Calculated properties

Q: What does SCAN+rVV10 give for Heusler FeCo2Ga (uniaxial strain ε = +0.75% along [111])?
A: The magnetic moment is 1.3 μ_B/atom.
As measured, unstrained FeCo2Ga (Fm-3m) has a net moment of 1.26 μB/atom.

Q: What does r2SCAN+D3(BJ) give for trigonal TiMoS3Te (No. 156) (P = 4 GPa)?
A: The magnetic moment is 0.1 μ_B/atom.

Q: What does LDA give for rhombohedral Ni4Au (No. 166)?
A: The magnetic moment is 0.5 μ_B/atom.

Task: estimate the LDA result for TiAlGe (P-62m) (on the lattice of ScAlGe).
Answer: magnetic moment 0.0 μ_B/atom

Task: estimate the BEEF-vdW result for Ca2Fe4B4ON (Cmmm).
Answer: magnetic moment 0.4 μ_B/atom

Task: estimate the r2SCAN+rVV10 result for monoclinic CoNi3F4Br4 (No. 8) (remark: not the ground state).
Answer: magnetic moment 0.8 μ_B/atom

Task: estimate the PBEsol+SOC result for orthorhombic RhCuAg4 (No. 47).
Answer: magnetic moment 0.1 μ_B/atom

Task: estimate the TASK result for rhombohedral AgCuF6 (No. 148) (+2.4% (11-20) biaxial strain, out-of-plane dimension fixed).
Answer: magnetic moment 0.0 μ_B/atom

Q: What does HSE give for tetragonal Ta2Mn (No. 140)?
A: The magnetic moment is 0.5 μ_B/atom.

Q: What does LDA give for Rb2VCl3F (Immm) (+2.4% uniaxial strain along [001], other dimensions held) (remark: not the ground state)?
A: The magnetic moment is 0.4 μ_B/atom.

Task: estimate the HLE16 result for orthorhombic Ca2VO3 (No. 71) (uniaxial strain ε = +0.8% along [010]).
Answer: magnetic moment 0.0 μ_B/atom

Task: estimate the HSE result for trigonal InFeVBr6 (No. 149) (remark: not the ground state).
Answer: magnetic moment 0.9 μ_B/atom